First-principles data

Task: estimate the DFT-r2SCAN result for wurtzite aluminium phosphide (P63mc, #186) (+2% biaxial strain in the (0001) plane).
Answer: lowest zone-centre optic mode frequency (negative when imaginary) 116.3 cm-1

Task: estimate the DFT-PBE result for EuCO3 (R3m) (at 3 GPa).
Answer: maximum site-projected spin moment 6.651 Bohr magnetons

Q: What does DFT-PBEsol give for orthorhombic VAsH (Immm, #71) (on the lattice of VAsF)?
A: The density of states within about 0.4 eV of the Fermi energy is 0.564 states/eV per atom, the spin polarization near the Fermi level is 4.01 % and the maximum site-projected spin moment is 1.367 Bohr magnetons.

Task: estimate the DFT-PBEsol result for cubic Hg3PO4Br (P213, #198).
Answer: CBM effective mass 0.97 m_e

Task: estimate the DFT-PBE result for Sc4In2AlN7 (R3m) (+0.75% uniaxial strain along [0001]).
Answer: average transverse strain -0.132 %

Q: What does DFT (LDA) give for filled skutterudite CeRu4P12 (at 2 GPa)?
A: The a is 7.941 Å, the volumetric mass density is 6.074 g/cm^3, the ⟨d_NN⟩ is 2.344 Å, the min. Ru–1NN distance is 2.311 Å, the distance from Ru to its farthest first-shell neighbor is 2.311 Å and the volume change is -1.036 %.
In experiments on CeRu4P12 (filled skutterudite, Im-3) at ambient pressure, a = 8.038 Å.

Task: estimate the SevenNet-0 (machine-learned potential) result for R-niobia (+2% biaxial strain in the (001) plane).
Answer: E_strained − E_unstrained 12.77 meV/atom and average in-plane stress (σ_xx + σ_yy)/2 (tensile > 0) 6.946 GPa

Q: What does MACE-MPA-0 (machine-learned potential) give for monoclinic ordered Ge0.5Si0.5O2 (P21, #4)?
A: The V/N is 15.9 A^3/atom.

Task: estimate the DFT-PBE result for cubic RuNi2Ga (Fm-3m, #225) (at 8 GPa).
Answer: V/N 12.1 A^3/atom

Q: What does PW91 give for pyrite-type platinum diantimonide (Pa-3, #205) (remark: doubtful: it includes the strain energy of another functional's geometry)?
A: The E_f is -0.38 eV/atom.
When PtSb2 (Pa-3) is measured, the formation enthalpy is -159.6 kJ/mol (powder, high-temperature direct synthesis calorimetry).

Q: What does MACE-MPA-0 (machine-learned potential) give for CsBiO2 (P4mm)?
A: The single-crystal elastic constant C11 is 39.31 GPa, the single-crystal elastic constant C12 is 71.71 GPa, the single-crystal elastic constant C13 is 24.73 GPa, the single-crystal elastic constant C33 is 30.43 GPa and the single-crystal elastic constant C44 is 19.29 GPa.

Q: What does DFT-PBEsol give for orthorhombic In2BSbAs2 (Imm2, #44) (-2.25% biaxial strain in the (001) plane)?
A: The V/N is 23.6 A^3/atom.

Task: estimate the DFT-PBEsol result for orthorhombic ordered Sn0.5Si0.25Ge0.25O2 (Pmmm, #47).
Answer: V/N 10.4 A^3/atom

Q: What does DFT-PBEsol give for L12 Fe3Ni (Pm-3m, #221) (+0.5% uniaxial strain along [001])?
A: The V/N is 10.5 A^3/atom.

Task: estimate the DFT-r2SCAN result for TaCu5 (P6322).
Answer: E_f 0.18 eV/atom

Q: What does DFT-PBEsol give for monoclinic YScTa2O8 (P2, #3) (+0.5% biaxial strain in the (001) plane)?
A: The E_strained − E_unstrained is 0.364 meV/atom and the average in-plane stress (σ_xx + σ_yy)/2 (tensile > 0) is 1.263 GPa.

Task: estimate the DFT-PBEsol result for tetragonal ordered Pt3Sn0.5Si0.5 (P4/mmm, #123) (at 1.5 GPa).
Answer: density of states within about 0.2 eV of the Fermi energy 0.334 states/eV per atom

Task: estimate the rigid-ion Morse (force field) result for monoclinic Sc2TiSiO7 (Cm, #8) (+1% uniaxial strain along [100]).
Answer: V/N 12.5 A^3/atom

Task: estimate the r2SCAN+rVV10 result for tetragonal ZnSn3O4 (P4mm, #99).
Answer: m_h* (harmonic average over directions) 0.845 m_e

Q: What does DFT-PBEsol give for hexagonal ordered YIn0.5Ga0.5O3 (P-6m2, #187) (+1% biaxial strain in the (0001) plane)?
A: The a is 3.626 Å, the c is 11.67 Å, the volumetric mass density is 5.727 g/cm^3, the ⟨d_NN⟩ is 2.062 Å, the min. Ga–1NN distance is 1.847 Å and the distance from Ga to its farthest first-shell neighbor is 2.093 Å.

Task: estimate the r2SCAN+SOC result for a two-dimensional crystal of CuC2N2Te2 (remark: doubtful).
Answer: work function 4.05 eV

Task: estimate the DFT (LDA) result for orthorhombic ordered Zr0.25Ti0.75Si (Pmmm, #47) (+1% uniaxial strain along [100]).
Answer: density of states within about 0.2 eV of the Fermi energy 0.572 states/eV per atom

Q: What does PBE+D3(BJ) give for monoclinic InVN2Cl2 (Cm, #8) (-1% biaxial strain in the (100) plane)?
A: The distance from N to its farthest first-shell neighbor is 2.135 Å and the lattice strain perpendicular to the (100) planes is 0.741 %.

Q: What does WC give for orthorhombic CoFe (Cmm2, #35) (+3% biaxial strain in the (010) plane)?
A: The total magnetic moment per atom is 2.16 μB/atom.
When unstrained CoFe (ordered CsCl type, Pm-3m) is measured, the saturation moment per atom is 2.5 μB (298 K, atomically ordered, approximate value).